Task: estimate the PBEsol result for Fe₆ZnSi (space group P6̄m2).
Answer: magnetic moment 1.51 μB/atom

Task: estimate the HISS result for Fe6AlGaSi4 (space group P6/mmm).
Answer: magnetic moment 1.12 μB/atom

Q: What does PBE+U give for Sr₃Ru₂FeO₉ (space group Cmcm)?
A: The magnetic moment is 0.53 μB/atom.

Task: estimate the optB88-vdW result for TiNiSi-type MnCoSi ((001) in-plane biaxial strain of +3%, no out-of-plane cell relaxation).
Answer: magnetic moment 1.15 μB/atom

Task: estimate the OFR2 result for FeAg₈ (space group I4/mmm).
Answer: magnetic moment 0.33 μB/atom

Experiment gives unstrained Co0.6Ni0.4 (alloy, Fm-3m) a saturation moment per atom of 1.33 μB.
Task: estimate the PBEsol+SOC result for Co₃Ni₂ (space group P4/mmm) (biaxially strained by +1.5% in the (110) plane).
Answer: magnetic moment 1.25 μB/atom

Q: What does PBEsol give for FeCu₃Ni₃ (space group I4mm)?
A: The magnetic moment is 0.48 μB/atom.

Q: What does PBEsol+SOC give for CrSO4 (space group C2/c)?
A: The magnetic moment is 0.67 μB/atom.

Task: estimate the r²SCAN result for MgV2TaO6 (space group R3).
Answer: magnetic moment 0.50 μB/atom

Q: What does PBEsol give for LaCo2GeSb (space group P4/nmm)?
A: The magnetic moment is 0.11 μB/atom.

Task: estimate the vdW-DF result for BaRhF₆ (space group R3̄m).
Answer: magnetic moment 0.12 μB/atom

Task: estimate the MVS result for RuCoCuAl (space group P4mm) (+3% shear strain between [001] and [110]).
Answer: magnetic moment 0.55 μB/atom

Q: What does r²SCAN give for GdCdAsO (space group P4/nmm) (biaxially strained by -1.6% in the (001) plane)?
A: The magnetic moment is 1.75 μB/atom.

Q: What does HISS give for Hf₃VCo₄ (space group P4/mmm) (biaxially strained by +1% in the (001) plane)?
A: The magnetic moment is 0.63 μB/atom.

Task: estimate the PBEsol result for FePtPdMn (space group I-4m2).
Answer: magnetic moment 0.12 μB/atom

When unstrained Gd2C (anti-CdCl2-type layered rhombohedral, R-3m) is measured, the saturation moment per atom is 5.2 μB (single crystal, 2 K, vibrating sample magnetometry).
Task: estimate the HSE06 result for Gd₂C (space group R3̄m) (-3% uniaxial deformation along [0001]).
Answer: magnetic moment 5.16 μB/atom

Q: What does r²SCAN give for La2Fe17 (space group R-3m)?
A: The magnetic moment is 2.20 μB/atom.

Q: What does r2SCAN+SOC give for ScMnNS (space group P4/mmm)?
A: The magnetic moment is 1.13 μB/atom.

Q: What does PBEsol+SOC give for MgV₂O₅ (space group Cmcm) (+2.4% uniaxial deformation along [001])?
A: The magnetic moment is 0.25 μB/atom.

Q: What does r²SCAN give for SrOsFeSe₆ (space group P3̄1m) (remark: not the ground state; doubtful: the cells may differ in a second way, such as a distortion that only some of them made, so their differences needn't come from the stated change)?
A: The magnetic moment is 0.31 μB/atom.

Experiment gives Fe3Ge (ε (hexagonal), P63/mmc) a saturation moment per atom of 1.65 μB.
Q: What does PBEsol give for D019 Fe3Ge (space group P63/mmc) (spins up-down-up-down)?
A: The magnetic moment is 0.00 μB/atom.

Q: What does DD-r2SCANH give for Mn₂GeSe₄ (space group I4̄2m)?
A: The magnetic moment is 0.00 μB/atom.

Q: What does LDA give for RuNi₅ (space group Amm2)?
A: The magnetic moment is 0.47 μB/atom.

Q: What does LDA give for FeRu₄In₅ (space group P4/mmm) (at 10 gigapascals)?
A: The magnetic moment is 0.19 μB/atom.

Task: estimate the BEEF-vdW result for Hf4CrN5 (space group R-3m).
Answer: magnetic moment 0.20 μB/atom

Task: estimate the HSE06 result for CuZrF₆ (space group P2/c).
Answer: magnetic moment 0.12 μB/atom

Task: estimate the HSE12s result for Zr2IrCo (space group R-3m).
Answer: magnetic moment 0.00 μB/atom

Q: What does HSE06 give for GdGa₂Sb (space group P4/mmm)?
A: The magnetic moment is 1.77 μB/atom.

Task: estimate the HSE06 result for FePt₂Zn (space group Pmmm) (↑↑↓).
Answer: magnetic moment 0.35 μB/atom

Task: estimate the r²SCAN result for MnIn₂AlO₆ (space group R3).
Answer: magnetic moment 0.40 μB/atom

Q: What does SCAN give for HfZr₃Co₄ (space group Pmmm) (remark: doubtful)?
A: The magnetic moment is 0.51 μB/atom.

Task: estimate the HSE06 result for Li3CeSb2 (space group P-3m1) (+2.4% shear strain between [11-20] and [1-100]).
Answer: magnetic moment 0.17 μB/atom